First-principles data

Task: estimate the r2SCAN+D3(BJ) result for NaMg2AlS4 in I-42m (+2.4% biaxial strain in the (100) plane).
Answer: volume 22.7 Å³ per atom

Q: What does DFT-PBEsol give for Pd$_4$Sn in Cmmm?
A: The volume is 17.0 Å³ per atom.

Q: What does DFT-PBEsol give for HfCoGe$_2$ in P4/nmm (under biaxial strain of +3% in the (110) plane)?
A: The volume is 16.0 Å³ per atom.

Task: estimate the HISS result for VCr$_7$ in Pm-3.
Answer: volume 11.4 Å³ per atom

Task: estimate the DFT-HSE06 result for Pb5C4Ge in I-4m2 (+0.5% biaxial strain in the (001) plane).
Answer: volume 20.9 Å³ per atom

Q: What does DFT-r2SCAN give for ZrV$_3$Ru$_4$ in P4/mmm (remark: doubtful)?
A: The volume is 14.6 Å³ per atom.

Q: What does DFT (LDA) give for alpha-Li$_3$BN$_2$ (under 15 GPa)?
A: The volume is 7.6 Å³ per atom.
In the lab, Li3BN2 (P42/mnm) at ambient pressure shows a volume of 9.45 Å³/atom (diffraction).

Task: estimate the r2SCAN-L result for VCuGa$_2$ in P4/mmm.
Answer: volume 13.5 Å³ per atom